{"formula": "RuMnCl6", "case": "2D form", "xc": "RPBE", "remark": "doubtful", "net moment [μB per atom]": 0.4}
{"formula": "tetragonal GeTiO4", "sg": "P-421m", "case": "+1.6% biaxial strain parallel to (001)", "xc": "rigid-ion Morse (force field)", "energy relative to the unstrained cell [meV/atom]": 6.827, "mean in-plane stress, positive in tension [GPa]": 6.608}
{"formula": "monoclinic ordered ScIn0.5Ga0.5O3", "sg": "Cm", "xc": "SevenNet-0+D3(BJ) (machine-learned potential)", "energy of formation [eV per atom]": -2.6}
{"formula": "orthorhombic ordered Sn0.5Si0.5O2", "sg": "Cmmm", "xc": "RPBE", "computed smallest direct gap [eV]": 1.849}
{"formula": "monoclinic ordered PtSi0.25Ge0.75", "sg": "Pm", "xc": "LDA+SOC", "density of states within about 0.2 eV of the Fermi level [states/eV per atom]": 0.266}
{"formula": "Cu2O", "sg": "Pn-3m", "case": "+3% uniaxial strain along [111]", "xc": "rigid-ion Morse (force field)", "energy relative to the unstrained cell [meV/atom]": 1.883, "uniaxial stress, positive in tension [GPa]": 1.536}
{"formula": "trigonal ordered InP0.5Sb0.5", "sg": "P3m1", "case": "at 4 GPa", "xc": "LDA", "lattice constant a [Å]": 4.225, "lattice constant c [Å]": 7.016, "density [g/cm³]": 5.854, "mean distance to the nearest neighbour [Å]": 2.544, "shortest distance from P to its first shell of neighbours [Å]": 2.480, "longest distance from P to its first shell of neighbours [Å]": 2.540}
{"formula": "trigonal GaAl2As3", "sg": "P3m1", "case": "+2.4% biaxial strain parallel to (0001)", "xc": "PBE", "volume [Å³ per atom]": 25}
{"formula": "hexagonal ordered W0.5Mo0.5Se2", "sg": "P-6m2", "case": "+2.25% biaxial strain in (0001), no Poisson relaxation", "xc": "B3PW91", "computed smallest direct gap [eV]": 2.068, "expt.": "unstrained W0.5Mo0.5Se2 (alloy, P63/mmc): smallest direct gap = 1.6 eV (80 K, reflectance)"}
{"formula": "tetragonal ordered CdSe0.5Te0.5", "sg": "P-4m2", "xc": "HSE06@PBE", "computed band gap [eV]": 1.1}
{"formula": "scheelite-type CaSeO4", "case": "constrained to the CaMoO4 lattice", "xc": "PBEsol", "remark": "without LO-TO splitting", "top optical phonon [cm⁻¹]": 814}
{"formula": "Co2Ni3Cu3", "sg": "P4mm", "case": "+2% biaxial strain in the (110) plane, other dimensions held", "xc": "SevenNet-0 (machine-learned potential)", "energy relative to the unstrained cell [meV/atom]": 9.546, "mean in-plane stress, positive in tension [GPa]": 6.444}
{"formula": "2H-CuScO2", "sg": "P63/mmc", "xc": "PBE", "shear modulus (Hill average) [GPa]": 46.68, "Young's modulus (Hill average) [GPa]": 125.7, "elastic constant C11 [GPa]": 204.3, "elastic constant C12 [GPa]": 65.36, "elastic constant C13 [GPa]": 95.53}
{"formula": "GeSn2", "sg": "P-3m1", "xc": "PET-OMAD-S (machine-learned potential)", "volume [Å³ per atom]": 31}
{"formula": "AlGaP2", "sg": "P3m1", "xc": "GLLB-SC", "mean electron mass [electron masses]": 0.33}
{"formula": "β-quartz GeO2", "sg": "P6222", "xc": "r2SCAN+D3(BJ)", "mean electron mass [electron masses]": 0.40}